Cl4 F8 Mn3 Rb4 (No. 139) was studied in r2SCAN+rVV10, where its atomic volume equals 24.2 Å3/atom.
Bi2 Ni3 Se2 (No. 12) was studied in r²SCAN, where its atomic volume equals 19.5 Å3/atom. As measured, it has a volume of 19.37 Å³/atom (diffraction).